formula, space group, system, method, remark, result, experiment
cinnabar-type mercury selenide, "P3_221, #154", -, rev-vdW-DF2, -, electron effective mass 1.21 m_e, HgSe (F-43m): electron mass = 0.03 m_e (density-of-states)
CaPt3B, "P4mm, #99", -, SCAN, -, density of states within about 0.2 eV of the Fermi level 0.330 states/eV per atom, -
Pb2CdO3, "I4/mmm, #139", -, r2SCAN, -, volume 17.2 Å³/atom, -
Pb2NiF6, "P-3m1, #164", using the Ba2NiF6 cell parameters, MN15, -, calculated band gap 7.14 eV, -
CaPt4Ag, F-43m, -, PET-OMat-S (machine-learned potential), -, lowest optical phonon at the zone centre (negative if imaginary) 45.44 cm⁻¹, -
β-lithium nitride, -, applied [11-20]–[1-100] shear of +4.5%, BLYP, -, electron effective mass 0.39 m_e, -
AuCu2Al3, "P4/mmm, #123", -, PBEsol, -, density of states within about 0.2 eV of the Fermi level 0.241 states/eV per atom, -
CsRbAg2Br6, P4/mmm, P4/mmm order with 33% unlike pairs, PET-OMat-S (machine-learned potential), "doubtful: the cells may differ in a second way, such as a distortion that only some of them made, so their differences needn't come from the stated change", volume 32.7 Å³/atom, -
Ba2AuN, "R3m, #160", -, r2SCAN+D3(BJ), doubtful: it includes the strain energy of another functional's geometry, energy relative to the R-3m structure 2.25 meV/atom, -
thallium hexafluoroantimonate (TlSbF6), "R-3m, #166", starting from the R-3m structure, PBEsol, -, shear modulus (Hill average) 7.11 GPa; Young's modulus (Hill average) 19.01 GPa; elastic constant C11 32.55 GPa; elastic constant C12 17.03 GPa; elastic constant C13 10.36 GPa, -
Sc2O2Se, P-3m1, -, PBEsol, -, volume 14.0 Å³/atom, -
In3Al2N5, "R-3m, #166", -, r2SCAN+D3(BJ), -, calculated band gap 1.93 eV, "Al0.40In0.60N (alloy, P63mc): optical gap = 2.3 eV (film, 298 K, apparent gap, high residual carrier concentration, optical transmittance)"
titanium nitride (TiN), "P6_3/mmc, #194", 1.5 GPa, HSE06, -, volume 9.6 Å³/atom, TiN (Fm-3m) at ambient pressure: volume = 9.51 Å³/atom (diffraction)
FeTaTe3, "P2_1/m, #11", non-spin-polarized, LDA, doubtful: it includes the strain energy of another functional's geometry, energy relative to the ferromagnetic start 65.92 meV per Fe atom, -
orthorhombic BeSiN2, Pna21, -1% biaxial strain in the (010) plane, TASK, -, hole mass (harmonic mean over directions) 0.854 m_e, -
V2W5, "C2/m, #12", -, PBEsol, -, calculated band gap 0.00 eV, -
MnRu3Al2, "P4/mmm, #123", -, LDA, not the ground state, magnetic moment 0.35 μB/atom, -
VPtAl, "P6_3/mmc, #194", non-spin-polarized, LDA, -, density of states within about 0.4 eV of the Fermi level 1.042 states/eV per atom; energy relative to the ferromagnetic start -0.02 meV per V atom, -
Mg3In2O6, R3m, -, HSE06, -, calculated smallest direct gap 3.158 eV; hole mass (harmonic mean over directions) 2.306 m_e; shear modulus (Hill average) 53.39 GPa; Young's modulus (Hill average) 141.9 GPa; elastic constant C11 226.8 GPa; elastic constant C12 138.9 GPa, -
Ba2IrZnO6, "Fm-3m, #225", -, HSE06, "doubtful: the cells may be in different spin or electronic states, so their differences needn't come from the stated change", calculated band gap 1.52 eV, -
MoRh4Cu, "I422, #97", -, r2SCAN, doubtful: two programs disagree under PBEsol, refractive index at 589 nm 4.086; extinction coefficient at 589 nm 4.146; refractive index at 193 nm 0.920, -
barium gallate (BaGa2O4), "Pnma, #62", -, r2SCAN, -, formation energy -2.26 eV/atom, -
BaYO6I, "P312, #149", -, PBEsol, -, electron effective mass 0.61 m_e, -
Hf2Mn4Al3, "P-3m1, #164", -, MN15-L, -, magnetic moment 1.22 μB/atom, -